Calculations on a chlorine substitutional on bromine in Y$_3$O$_4$Br (space group Cmcm) (substitution level 1/4) with HSE06 yield a calculated largest E$_g$ near the Fermi energy of 5.802 eV and a calculated energy gap between occupied and unoccupied states of 5.802 eV.
Calculations on a sulfur substitutional on fluorine (site 3 of 3) in Ge$_2$SnF$_8$ (space group C2/m) (substitution level 1/24) with r²SCAN+rVV10 (remark: doubtful: differences from other cells or methods may come from unequal k-meshes, smearings or other settings) yield a maximum atom-resolved spin moment of 0.238 Bohr magnetons.
Calculations on a mercury substitutional on zinc in Cd$_2$Zn$_2$S$_3$Se (space group Amm2) (substitution level 1/8) with GW (G0W0@r²SCAN) yield a calculated largest E$_g$ near the Fermi energy of 1.741 eV and a calculated energy gap between occupied and unoccupied states of 1.741 eV.
Calculations on the (10-10) surface of Mg3Y2Cu (space group P63/mmc) (15.2 Å film) with r2SCAN yield a density of states N(E) averaged over approximately E$_F$ ± 0.2 eV of 0.838 states/eV per atom.
Calculations on a neutral oxygen-site vacancy in RaPdO$_3$ (space group P6$_3$mc) (30-atom cell, μ$_i$ = μ$_i$(pure element)) with r2SCAN yield a ΔE$_f$ of 2.19 eV.
With rMS-RPBEl, we obtain for a cadmium substitutional on calcium in CaRhGe$_3$ (space group I4mm) (substitution level 1/5) (remark: doubtful: it includes the strain energy of another functional's geometry) a ΔE$_{sub}$ of 2.84 eV.
Calculations on MgMn$_2$Cl$_6$ (space group C2/m) with BEEF-vdW (remark: not the ground state) yield a maximum atom-resolved spin moment of 4.486 Bohr magnetons.
Calculations on SrMg$_2$Zn$_2$In$_2$(11-20) surface (space group R-3m) (film thickness 11.5 Å) with HSE06 yield a calculated band gap of 0.00 eV.
With PBEsol, we obtain for a copper substitutional on titanium in C15 TiCo$_2$ (space group Fd-3m) (substitution level 1/8) a density of states N(E) averaged over approximately E$_F$ ± 0.4 eV of 1.385 states/eV per atom.
With r²SCAN+D3(BJ), we obtain for an ultrathin sheet of NbReS$_4$ (space group P-1) (1-layer-thick film) a mean nearest-neighbour distance of 2.401 angstrom, an out-of-plane distance between the outermost atoms of 3.520 angstrom, a lattice parameter along the a axis of 6.552 angstrom and a lattice parameter b of 11.36 angstrom.
Calculations on InGa$_3$Se$_4$ (space group Cm) with HISS yield a calculated direct gap E$_g$,dir of 2.014 eV and a directionally averaged hole effective mass (harmonic mean) of 0.357 mₑ.
With r2SCAN, we obtain for TiVGe(100) surface (space group P4/nmm) (film thickness 10.6 Å) a mean nearest-neighbour distance of 2.543 angstrom, a film thickness (nucleus to nucleus) of 9.175 angstrom and a shortest nearest-neighbor distance of 2.461 angstrom.
Calculations on Zr$_2$CoGa$_3$ (space group P6$_3$/mmc) with PBEsol (remark: without LO-TO splitting) yield a maximum zone-center phonon frequency (no LO-TO splitting) of 304 1/cm.
Calculations on the (010) surface of Hf2Ti3Ge4 (space group P21/c) (10.3 Å film) with r²SCAN+SOC (remark: doubtful: it includes the strain energy of another functional's geometry) yield a surface energy γ of 2.18 J/m².
Calculations on neutral bismuth on the silver site in Pd$_5$Ag$_2$Bi (space group C2/m) (32-atom cell, μ$_i$ = μ$_i$(pure element)) with PET-OMat-S (machine-learned potential) yield a ΔE$_f$ of -0.50 eV.
Calculations on the (110) surface of CdF2 (space group P42/mnm) (7.2 Å film) with HSEsol+SOC yield a calculated band gap of 4.66 eV. In experiments on bulk CdF2 (Fm-3m), the band gap is 7.8 eV (an indirect gap, at an unstated temperature).
Calculations on WPd$_5$Cu$_4$(110) surface (space group P4/mmm) (film thickness 7.9 Å) with r²SCAN+SOC (remark: doubtful: it includes the strain energy of another functional's geometry) yield a surface energy γ of 1.90 J/m².
Calculations on BaYNO (space group Pca2$_1$) with PBEsol yield a volume per atom of 20.4 Å³ per atom.
Calculations on As$_2$S$_2$Se (space group P2$_1$/c) with rVV10 (remark: doubtful: it relaxed to a cell whose proportions differ from the given one's by over 8%) yield a formation energy per atom of -0.19 eV/atom.
With r²SCAN+rVV10, we obtain for CoAsTe(001) surface (space group P2$_1$3) (film thickness 11.8 Å) a surface energy γ of 1.12 J/m².
Calculations on an aluminum substitutional on platinum (site 3 of 4) in Fe$_2$Pt$_9$Au (space group P4/mmm) (substitution level 1/36) with PBEsol+DMFT yield a largest screened d-shell local moment in the paramagnetic phase of 2.938 Bohr magnetons and a largest unscreened (instantaneous) d-shell local moment of 3.073 Bohr magnetons.
Calculations on CrPdAs (space group Pnma) with mBEEF yield a net magnetic moment μ of 1.07 μ_B/atom.
With LDA, we obtain for Ta$_3$RuSe$_8$ (space group Cm) a density of states N(E) averaged over approximately E$_F$ ± 0.4 eV of 0.457 states/eV per atom.
With PBEsol, we obtain for Ta substituting for Pt in PtIn2 (space group Fm-3m) (1 in 8) a density of states N(E) averaged over approximately E$_F$ ± 0.4 eV of 0.461 states/eV per atom.